Calculated properties

ε-FeSi in P213 was studied in PBE0, where its calculated widest band gap in the vicinity of the Fermi level equals 2.041 eV and its calculated occupied-unoccupied gap equals 2.041 eV. As measured, it has a band gap of 0.06 eV (cubic, single crystal, electrical resistivity). Within HSE03, a neutral O vacancy (4-fold site) in Hf3TiO8 in I-42m (24-atom cell) is found to have a calculated widest band gap in the vicinity of the Fermi level of 3.003 eV and a calculated occupied-unoccupied gap of 1.249 eV. Pd2TeSe3 in P21 was studied in HSE06@PBE, where its calculated widest band gap in the vicinity of the Fermi level equals 1.073 eV and its calculated occupied-unoccupied gap equals 1.073 eV. Within r²SCAN, HPbOCl in Pnma, no. 62 is found to have a calculated widest band gap in the vicinity of the Fermi level of 3.805 eV and a calculated occupied-unoccupied gap of 3.805 eV. Se substituting for Cl (next to 1 Li) in Cs2LiInCl4 in P4mm (1 in 16) was studied in r2SCAN0 (remark: doubtful), where its calculated widest band gap in the vicinity of the Fermi level equals 2.640 eV. Within r²SCAN, a neutral F interstitial (F_{i}) in ordered Ga0.25Sc0.75N in P-43m, no. 215 (32-site supercell) is found to have a calculated widest band gap in the vicinity of the Fermi level of 2.960 eV and a calculated occupied-unoccupied gap of 0.000 eV. Within DFT-LDA, a neutral C vacancy in 2H-SiC in P63mc (36-atom cell) is found to have a calculated widest band gap in the vicinity of the Fermi level of 1.403 eV and a calculated occupied-unoccupied gap of 0.000 eV. Experiment gives undoped SiC (2H, P63mc) a band gap of 3.2 eV. Within r²SCAN, SnGeSi14 in P-42m is found to have a calculated widest band gap in the vicinity of the Fermi level of 0.504 eV and a calculated occupied-unoccupied gap of 0.504 eV. Within HSE, SnPb3Mg2S6 in P3m1, no. 156 is found to have a calculated widest band gap in the vicinity of the Fermi level of 0.514 eV and a calculated occupied-unoccupied gap of 0.514 eV. Within r2SCAN0, a neutral Mg vacancy (site 2 of 3) in Mg5ZnO6 in C2/m (36-atom cell) is found to have a calculated widest band gap in the vicinity of the Fermi level of 4.356 eV, a calculated occupied-unoccupied gap of 1.529 eV, a net spin magnetic moment per cell of 2 μB and a maximum local spin moment of 0.484 μB. Within HSE06@PBE, rutile MgF2 (with -2.4% equibiaxial strain applied parallel to (001)) is found to have a calculated widest band gap in the vicinity of the Fermi level of 9.548 eV and a calculated occupied-unoccupied gap of 9.548 eV. In the lab, unstrained MgF2 (P42/mnm) shows an optical gap of 11.8 eV (single crystal, approximate one-photon absorption edge). Within GGA-PBE, Ta substituting for Zr (site 1 of 2) in Zr2GeSiO8 in I-4 (1 in 4) is found to have a calculated widest band gap in the vicinity of the Fermi level of 3.379 eV and a calculated occupied-unoccupied gap of 0.362 eV. NbPO5 in P4/nmm was studied in HSE06@PBE, where its calculated widest band gap in the vicinity of the Fermi level equals 5.357 eV and its calculated occupied-unoccupied gap equals 5.357 eV. A neutral Ga-on-In antisite in Cd2In3GaO8 in R-3m (28-atom cell) was studied in PBE0@PBE, where its calculated widest band gap in the vicinity of the Fermi level equals 3.170 eV and its calculated occupied-unoccupied gap equals 3.170 eV. A neutral Ga vacancy (site 3 of 3) in InGa3P4 in R3m (32-atom cell) was studied in RPBE+D3, where its calculated widest band gap in the vicinity of the Fermi level equals 1.158 eV and its calculated occupied-unoccupied gap equals 0.000 eV. A neutral Ga vacancy (site 2 of 3) in Ga3AlP3As in R3m (32-atom cell) was studied in PBEsol+D3(BJ), where its calculated widest band gap in the vicinity of the Fermi level equals 0.909 eV and its calculated occupied-unoccupied gap equals 0.000 eV. Within HSE06@PBE, a neutral In antisite on the Ga site (In_{Ga}) (site 1 of 2) in ordered In0.4Ga0.4Al0.2P in Cm, no. 8 (30-site supercell) is found to have a calculated widest band gap in the vicinity of the Fermi level of 1.822 eV and a calculated occupied-unoccupied gap of 1.822 eV. Ga replacing Al (Ga_{Al}) in layered hexagonal AlN in P63/mmc, no. 194 (1 in every 16 substituted) was studied in GGA-PBEsol, where its calculated widest band gap in the vicinity of the Fermi level equals 3.072 eV and its calculated occupied-unoccupied gap equals 3.072 eV. In experiments on undoped AlN (phase not stated), the band gap is 6.2 eV (extrapolated to 0 K, Varshni fit). A neutral missing P atom (v_{P}) (site 1 of 3) in ordered AlP0.5As0.5 in Pm, no. 6 (24-site supercell) was studied in rSCAN, where its calculated widest band gap in the vicinity of the Fermi level equals 0.665 eV and its calculated occupied-unoccupied gap equals 0.000 eV. Br replacing Se (Br_{Se}) (site 1 of 2) in ordered CdS0.2Se0.8 in Imm2, no. 44 (25% Br doping) was studied in GGA-PBEsol, where its calculated widest band gap in the vicinity of the Fermi level equals 0.232 eV and its calculated occupied-unoccupied gap equals 0.000 eV. Within RPBE, a neutral missing Al atom (v_{Al}) (site 2 of 2) in AlGa2As3 in Pm, no. 6 (24-site supercell) is found to have a calculated widest band gap in the vicinity of the Fermi level of 0.630 eV and a calculated occupied-unoccupied gap of 0.000 eV. Within GGA-PBE, a neutral missing S atom (v_{S}) in a sheet of HfSSe (36-site supercell) is found to have a calculated widest band gap in the vicinity of the Fermi level of 0.933 eV and a calculated occupied-unoccupied gap of 0.000 eV. A neutral native H interstitial (H_{i}) in NaH6TeO6F in R3, no. 146 (30-site supercell) was studied in HSE, where its calculated widest band gap in the vicinity of the Fermi level equals 2.174 eV, its calculated occupied-unoccupied gap equals 1.476 eV, its net spin magnetic moment per cell equals 1 μB and its maximum local spin moment equals 0.198 μB. ordered Hf0.5Zr0.5O2 in P-4m2, no. 115 (with +2.4% equibiaxial strain applied parallel to (001)) was studied in HSE06@PBE, where its calculated widest band gap in the vicinity of the Fermi level equals 5.826 eV and its calculated occupied-unoccupied gap equals 5.826 eV. Within GGA-PBE, Cl substituting for S (site 2 of 4) in CdS in P63mc (1 in 24) (remark: doubtful) is found to have a calculated widest band gap in the vicinity of the Fermi level of 0.817 eV. As measured, undoped CdS (phase not stated) has a band gap of 2.4 eV (bulk crystal). Within GGA-PBEsol, delafossite AlAgO2 in R-3m, no. 166 is found to have a calculated widest band gap in the vicinity of the Fermi level of 1.381 eV and a calculated occupied-unoccupied gap of 1.381 eV. Experiment gives it an optical gap of 3.6 eV (powder, diffuse reflectance). Within BLYP, In replacing Pt (In_{Pt}) in a sheet of PtTe2 (25% In doping) is found to have a calculated widest band gap in the vicinity of the Fermi level of 0.524 eV and a calculated occupied-unoccupied gap of 0.000 eV. S replacing As (S_{As}) in OsPAs in Pmn21, no. 31 (1 in every 8 substituted) was studied in GGA-PBEsol, where its calculated widest band gap in the vicinity of the Fermi level equals 0.520 eV and its calculated occupied-unoccupied gap equals 0.000 eV. Si substituting for As in In2AlP2As in P3m1 (1 in 4) was studied in HSE (remark: doubtful), where its calculated widest band gap in the vicinity of the Fermi level equals 1.073 eV, its net spin magnetic moment per cell equals 0.000 μB and its maximum local spin moment equals 0.000 μB. Within revPBE+D3(BJ), Se replacing Cl (Se_{Cl}) in SiPCl in P1, no. 1 (1 in every 10 substituted) is found to have a calculated widest band gap in the vicinity of the Fermi level of 0.491 eV and a calculated occupied-unoccupied gap of 0.000 eV. Within GGA-PBEsol, Cd replacing Ga (Cd_{Ga}) in ordered Ga0.4Al0.6Sb in C2, no. 5 (1 in every 6 substituted) is found to have a calculated widest band gap in the vicinity of the Fermi level of 0.805 eV and a calculated occupied-unoccupied gap of 0.000 eV. Within LAK, ordered Ga0.2Al0.8As in Imm2, no. 44 is found to have a calculated widest band gap in the vicinity of the Fermi level of 2.129 eV and a calculated occupied-unoccupied gap of 2.129 eV.